TiSiGe2 (P-4m2) / DFT (PBE) / density ρ 3.878 g/cm³ / average nearest-neighbor distance 2.460 Å / a 3.929 Å / unit cell dimension c 6.136 Å / mean nearest-neighbour (NN) distance of titanium for a coordination number of 4 2.562 Å
Al2AsP (P-4m2), 4 + 4 superlattice / DFT (PBE) / density ρ 2.995 g/cm³ / average nearest-neighbor distance 2.429 Å / a 3.975 Å / unit cell dimension c 22.44 Å / mean nearest-neighbour (NN) distance of phosphorus for a coordination number of 4 2.401 Å / mean nearest-neighbour (NN) distance of arsenic for a coordination number of 4 2.464 Å
Pt2NiPdGe4 (Pm), 2 + 2 superlattice / DFT (PBE) / density ρ 10.94 g/cm³ / average nearest-neighbor distance 2.468 Å / a 6.162 Å / unit cell dimension b 3.653 Å / unit cell dimension c 11.40 Å / β (conventional cell) 90.13 °
Th2P2SeS (P2_1/m), 2 + 2 superlattice / DFT (r2SCAN) / density ρ 7.797 g/cm³ / average nearest-neighbor distance 2.859 Å / a 8.132 Å / unit cell dimension b 4.035 Å / unit cell dimension c 8.270 Å / β (conventional cell) 90.49 °
Zn4TeSSe2 (P3m1), 2 + 2 superlattice / DFT (r2SCAN) / density ρ 5.150 g/cm³ / average nearest-neighbor distance 2.435 Å / a 4.035 Å / unit cell dimension c 26.48 Å / mean nearest-neighbour (NN) distance of sulfur for a coordination number of 4 2.403 Å / mean nearest-neighbour (NN) distance of tellurium for a coordination number of 4 2.580 Å
GaN (P6_3/mmc) / DFT (PBE) / density ρ 5.939 g/cm³ / average nearest-neighbor distance 1.919 Å / a 3.323 Å / unit cell dimension c 4.895 Å / mean nearest-neighbour (NN) distance of gallium for a coordination number of 5 2.130 Å; vs measured: GaN (zincblende, wurtzite): density = 6.1 g/cm³ (300 K)
MnCoPt3Ni3 (Pmm2), 1 + 1 superlattice / DFT (PBEsol) / density ρ 14.47 g/cm³ / average nearest-neighbor distance 2.554 Å / a 3.632 Å / unit cell dimension b 3.714 Å / unit cell dimension c 7.446 Å / mean nearest-neighbour (NN) distance of manganese for a coordination number of 12 2.625 Å
MgSO4 (Cmcm) / DFT (PBE) / density ρ 2.901 g/cm³ / average nearest-neighbor distance 1.574 Å / a 5.216 Å / unit cell dimension b 8.005 Å / unit cell dimension c 6.599 Å / mean nearest-neighbour (NN) distance of magnesium for a coordination number of 6 2.126 Å; vs measured: density = 2.93 g/cm³, a = 5.175, b = 7.876, c = 6.495 Å (300 K, diffraction, on the paper's own axes)
Li2Ag4SnGe (P4/mmm), 1 + 1 superlattice / DFT (PBEsol) / density ρ 7.966 g/cm³ / average nearest-neighbor distance 2.751 Å / a 4.484 Å / unit cell dimension c 6.602 Å / mean nearest-neighbour (NN) distance of tin for a coordination number of 8 2.855 Å / mean nearest-neighbour (NN) distance of germanium for a coordination number of 8 2.716 Å
HfTiC2 (C2/m) / DFT (PBE) / density ρ 9.092 g/cm³ / average nearest-neighbor distance 2.220 Å / a 10.56 Å / unit cell dimension b 3.190 Å / unit cell dimension c 5.512 Å / β (conventional cell) 99.92 °
CdHgZn2S2Se2 (P3m1), 1 + 1 superlattice / DFT (r2SCAN) / density ρ 5.708 g/cm³ / average nearest-neighbor distance 2.419 Å / a 4.080 Å / unit cell dimension c 13.44 Å / mean nearest-neighbour (NN) distance of mercury for a coordination number of 4 2.576 Å / mean nearest-neighbour (NN) distance of cadmium for a coordination number of 4 2.561 Å
In4Al2PNSb4 (P-4m2), 2 + 2 superlattice / DFT (PBEsol) / density ρ 5.308 g/cm³ / average nearest-neighbor distance 2.537 Å / a 4.260 Å / unit cell dimension c 36.03 Å / mean nearest-neighbour (NN) distance of nitrogen for a coordination number of 4 2.318 Å / mean nearest-neighbour (NN) distance of phosphorus for a coordination number of 4 2.568 Å
ZnCdSeTe (P3m1), 2 + 2 superlattice / DFT (PBEsol) / density ρ 5.716 g/cm³ / average nearest-neighbor distance 2.568 Å / a 4.271 Å / unit cell dimension c 14.14 Å / mean nearest-neighbour (NN) distance of cadmium for a coordination number of 4 2.686 Å / mean nearest-neighbour (NN) distance of zinc for a coordination number of 4 2.576 Å
CoTa2 (Fm-3m) / DFT (PBEsol) / density ρ 13.82 g/cm³ / average nearest-neighbor distance 2.541 Å / a 5.869 Å / mean nearest-neighbour (NN) distance of cobalt for a coordination number of 8 2.541 Å
NbTiGe2 (Pmmm) / DFT (PBEsol) / density ρ 7.417 g/cm³ / average nearest-neighbor distance 2.622 Å / a 3.612 Å / unit cell dimension b 3.800 Å / unit cell dimension c 4.665 Å / mean nearest-neighbour (NN) distance of niobium for a coordination number of 12 2.860 Å
Fe2Co2NiPt (P4mm), 2 + 2 superlattice / DFT (PBEsol) / density ρ 11.53 g/cm³ / average nearest-neighbor distance 2.483 Å / a 2.577 Å / unit cell dimension c 20.98 Å / mean nearest-neighbour (NN) distance of nickel for a coordination number of 12 2.502 Å / mean nearest-neighbour (NN) distance of platinum for a coordination number of 12 2.619 Å
InGaAl2N4 (P3m1), 2 + 2 superlattice / DFT-LDA / density ρ 5.255 g/cm³ / average nearest-neighbor distance 1.916 Å / a 3.200 Å / unit cell dimension c 20.99 Å / mean nearest-neighbour (NN) distance of gallium for a coordination number of 4 1.949 Å / mean nearest-neighbour (NN) distance of indium for a coordination number of 4 2.084 Å
Ag5CuIn2 (Pmm2) / DFT (PBE) / density ρ 9.466 g/cm³ / average nearest-neighbor distance 2.911 Å / a 4.764 Å / unit cell dimension b 5.927 Å / unit cell dimension c 5.172 Å / mean nearest-neighbour (NN) distance of indium for a coordination number of 12 2.962 Å
CoCu (P4/mmm), 1 + 1 superlattice / DFT (PBE) / density ρ 8.844 g/cm³ / average nearest-neighbor distance 2.464 Å / a 2.464 Å / unit cell dimension c 3.789 Å / mean nearest-neighbour (NN) distance of copper for a coordination number of 12 2.537 Å / mean nearest-neighbour (NN) distance of cobalt for a coordination number of 12 2.537 Å
TaNbCN (Pmm2), 4 + 4 superlattice / DFT (PBE) / density ρ 11.07 g/cm³ / average nearest-neighbor distance 2.243 Å / a 2.875 Å / unit cell dimension b 3.009 Å / unit cell dimension c 20.80 Å / mean nearest-neighbour (NN) distance of niobium for a coordination number of 6 2.256 Å
Na2BiSbS3Se (Pmm2), 2 + 2 superlattice / DFT (PBE) / density ρ 4.737 g/cm³ / average nearest-neighbor distance 2.792 Å / a 5.687 Å / unit cell dimension b 5.752 Å / unit cell dimension c 11.83 Å / mean nearest-neighbour (NN) distance of bismuth for a coordination number of 6 2.858 Å
Mn2Fe2Pt2CoNi (Pm), 1 + 1 superlattice / DFT (PBEsol) / density ρ 12.04 g/cm³ / average nearest-neighbor distance 2.494 Å / a 4.613 Å / unit cell dimension b 2.656 Å / unit cell dimension c 8.354 Å / β (conventional cell) 100.5 °
HfNbVTiSi8 (Amm2), 2 + 2 superlattice / DFT (PBEsol) / density ρ 5.742 g/cm³ / average nearest-neighbor distance 2.489 Å / a 14.32 Å / unit cell dimension b 3.536 Å / unit cell dimension c 13.58 Å / mean nearest-neighbour (NN) distance of niobium for a coordination number of 10 2.685 Å
Pb4C2SnGe (P3m1), 2 + 2 superlattice / DFT (PBE) / density ρ 8.434 g/cm³ / average nearest-neighbor distance 2.484 Å / a 3.681 Å / unit cell dimension c 35.03 Å / mean nearest-neighbour (NN) distance of germanium for a coordination number of 4 3.083 Å / mean nearest-neighbour (NN) distance of tin for a coordination number of 4 3.393 Å
In3GaTeSeS2 (P3m1), 2 + 2 superlattice / r2SCAN+D3(BJ) / density ρ 5.040 g/cm³ / average nearest-neighbor distance 2.590 Å / a 3.956 Å / unit cell dimension c 33.30 Å / mean nearest-neighbour (NN) distance of selenium for a coordination number of 3 2.573 Å / mean nearest-neighbour (NN) distance of tellurium for a coordination number of 3 2.700 Å
AlGaO3 (Cm), 2 + 2 superlattice / DFT (PBEsol) / density ρ 3.492 g/cm³ / average nearest-neighbor distance 1.762 Å / a 5.593 Å / unit cell dimension b 9.823 Å / unit cell dimension c 10.02 Å / β (conventional cell) 90.06 °
PdCo4 (C2/m) / DFT (PBEsol) / density ρ 9.995 g/cm³ / average nearest-neighbor distance 2.425 Å / a 8.368 Å / unit cell dimension b 2.544 Å / unit cell dimension c 6.193 Å / β (conventional cell) 120.4 °
RbNaLi2Se4 (P-3m1), 2 + 2 superlattice / DFT (PBEsol) / density ρ 3.627 g/cm³ / average nearest-neighbor distance 2.774 Å / a 4.830 Å / unit cell dimension c 19.87 Å / mean nearest-neighbour (NN) distance of sodium for a coordination number of 6 3.049 Å / mean nearest-neighbour (NN) distance of rubidium for a coordination number of 6 3.063 Å
MgZnSn2O6 (Pm), 1 + 1 superlattice / DFT (PBEsol) / density ρ 5.950 g/cm³ / average nearest-neighbor distance 2.033 Å / a 5.905 Å / unit cell dimension b 3.419 Å / unit cell dimension c 6.170 Å / β (conventional cell) 108.6 °
CaPbCl4 (R-3m), 1 + 1 superlattice / DFT (PBEsol) / density ρ 4.151 g/cm³ / average nearest-neighbor distance 2.885 Å / a 4.807 Å / unit cell dimension c 23.33 Å / mean nearest-neighbour (NN) distance of calcium for a coordination number of 8 2.896 Å / mean nearest-neighbour (NN) distance of lead for a coordination number of 8 2.975 Å
TiNiCo2Si2 (Pmc2_1), 1 + 1 superlattice / DFT (PBEsol) / density ρ 6.577 g/cm³ / average nearest-neighbor distance 2.288 Å / a 3.569 Å / unit cell dimension b 6.717 Å / unit cell dimension c 5.910 Å / mean nearest-neighbour (NN) distance of titanium for a coordination number of 16 2.797 Å
FeCoPd2B4 (Pm) / DFT-LDA / density ρ 8.884 g/cm³ / average nearest-neighbor distance 1.960 Å / a 3.949 Å / unit cell dimension b 3.031 Å / unit cell dimension c 5.792 Å / β (conventional cell) 90.20 °